At the GFN1-xTB (tight binding) level, CoSi2 (space group I4/mmm, tetragonal) shows an elastic Debye temperature of 400.0 K. Measurements on CoSi2 (Fm-3m) find a Debye temperature of 510 K.
According to MACE-MPA-0 (machine-learned potential), Cu2GeSiO6 (space group R3, rhombohedral) has a volume of 9.7 Å³ per atom.
At the PBEsol level, BaSrZr2O6 (space group Amm2, orthorhombic) shows a lattice constant a of 8.318 Å, a lattice constant b of 5.884 Å, a lattice constant c of 5.898 Å, a density of 5.792 g/cm³, a mean distance to the nearest neighbour of 2.212 Å and a shortest distance from Sr to its first shell of neighbours of 2.704 Å.
At the PBEsol level, SnGeO2 (space group Cmc2_1, orthorhombic) (external pressure of 1.5 GPa) shows a calculated smallest direct gap of 1.920 eV.
According to AM05, Ba8Sb2AsP (space group Amm2) has a density of states within about 0.4 eV of the Fermi level of 0.548 states/eV per atom.
At the LDA+SOC level, MoSi2-type Hf2Cu ((001) in-plane biaxial strain of +1.6%, no out-of-plane cell relaxation) shows a calculated band gap of 0.00 eV.
According to PBEsol, Nb2WO6 (space group P4_2/mnm, tetragonal) has a density of states within about 0.4 eV of the Fermi level of 0.445 states/eV per atom.
At the PBE+D3(BJ) level, InAl4P2As3 (space group R3m, rhombohedral) shows a calculated band gap of 0.84 eV.
At the LDA level, Sc2O2Se (space group I4/mmm) shows a hole mass (harmonic mean over directions) of 0.478 m_e, a shear modulus (Hill average) of 41.69 GPa, a Young's modulus (Hill average) of 111.7 GPa, an elastic constant C11 of 261.9 GPa and an elastic constant C12 of 69.47 GPa.
According to PET-OMat-S (machine-learned potential), Cd2SeTe (space group P3m1, trigonal) ((0001) in-plane biaxial strain of +3%, no out-of-plane cell relaxation) has an energy relative to the unstrained cell of 15.17 meV/atom and a mean in-plane stress, positive in tension of 2.311 GPa.
At the PBEsol level, AlP (space group P-6m2) shows a density of states within about 0.2 eV of the Fermi level of 0.316 states/eV per atom, a mean Fermi velocity of 11.45 10⁵ m/s and an energy relative to the zinc blende structure of 404.6 meV/atom.
According to r²SCAN, SnGe3O7 (space group C2, monoclinic) has a mean electron effective mass of 0.87 electron masses.
At the PBE level, a 2D sheet of Sn2SiGeSe8 (strained +2.4% along both in-plane axes) (remark: doubtful: the gap is so narrow that the bands may be inverted) shows a hole mass (harmonic mean over directions) of 0.477 m_e.
According to r²SCAN, Cd2ZnSSe2 (space group Cm, monoclinic) (under biaxial strain of +1% in the (100) plane) has a lattice constant a of 15.19 Å, a lattice constant b of 4.189 Å, a lattice constant c of 10.11 Å, a density of 5.155 g/cm³, a mean distance to the nearest neighbour of 2.509 Å and a shortest distance from S to its first shell of neighbours of 2.384 Å.
According to r2SCAN+rVV10, Co3Ni2 (space group C2/m, monoclinic) has a net magnetic moment of 1.36 μB per atom. In the lab, Co0.6Ni0.4 (alloy, Fm-3m) shows a saturation moment per atom of 1.33 μB.
At the PBE level, cubic perovskite KZnF3 (space group Pm-3m, cubic) (-0.8% [001] uniaxial strain) shows a volume of 14.0 Å³ per atom. As measured, unstrained KZnF3 (Pm-3m) has a volume of 13.29 Å³/atom (diffraction).
At the MS2 level, AgIn (space group P4/mmm) (+3% biaxial strain in the (110) plane) shows a density of states within about 0.2 eV of the Fermi level of 0.347 states/eV per atom and a mean Fermi velocity of 11.78 10⁵ m/s.
According to PBE, InAlO3 (space group R32, rhombohedral) has a mean electron effective mass of 0.25 electron masses.
According to LDA, HfZrI8 (space group P2) (remark: doubtful) has a mean electron effective mass of 2.03 electron masses.
At the PBE level, alpha-Si3N4 ((0001) in-plane biaxial strain of +1.5%, no out-of-plane cell relaxation) (remark: doubtful) shows a hole mass (harmonic mean over directions) of 1.364 m_e and an energy relative to the unstrained cell of 7.657 meV/atom.
At the SevenNet-0 (machine-learned potential) level, TiSn2GeO8 (space group Cmm2, orthorhombic) shows a volume of 11.4 Å³ per atom.
At the r²SCAN level, NbMoN2 (space group P-3m1, trigonal) (remark: doubtful: it includes the strain energy of another functional's geometry) shows a formation energy of -0.81 eV per atom.
According to optB88-vdW, Cs2Ca2Cl3Br3 (space group Pmm2, orthorhombic) has a calculated band gap of 4.63 eV.
According to HSE06@PBE, HfZrO4 (space group P2_1, monoclinic) has a calculated band gap of 5.65 eV.
At the MACE-MPA-0+D3(BJ) (machine-learned potential) level, SiS2-type BeI2 (+0.8% [001] uniaxial strain) shows a volume of 32.4 Å³ per atom. In the lab, unstrained BeI2 (Ibam) shows a volume of 34.29 Å³/atom (diffraction).
At the PBEsol+U+D3(BJ) level, Bi2RuVO6 (space group P4/mmm) (at 4 GPa) (remark: doubtful) shows a net magnetic moment of 0.07 μB per atom.
At the revTPSS level, Mo6CaS8 (space group R-3, rhombohedral) (+1.6% strain along [0001], no Poisson relaxation) (remark: doubtful) shows a density of states within about 0.4 eV of the Fermi level of 0.456 states/eV per atom.
At the PBE level, SnSi7 (space group Pm, monoclinic) (under biaxial strain of -0.5% in the (001) plane) shows a longest distance from Sn to its first shell of neighbours of 2.590 Å and a strain normal to the (001) plane of 0.364 %.
At the PBEsol level, Ga2PSb (space group P-4m2) (remark: doubtful: it includes the strain energy of another functional's geometry) shows a formation energy of -0.18 eV per atom.
At the LDA level, IrSn2 (space group Fm-3m, cubic) (external pressure of 3 GPa) (remark: without LO-TO splitting) shows a highest zone-center phonon frequency of 161 cm⁻¹.
According to HSEsol, In7AlP3Sb5 (space group P3m1, trigonal) (under biaxial strain of +1.6% in the (0001) plane) has a calculated band gap of 0.00 eV.
At the rev-vdW-DF2 level, Sn2Si3C4Ge (space group P3m1) (-2.25% biaxial strain in the (0001) plane) shows a density of states within about 0.2 eV of the Fermi level of 0.145 states/eV per atom and a mean in-plane stress, positive in tension of -8.677 GPa.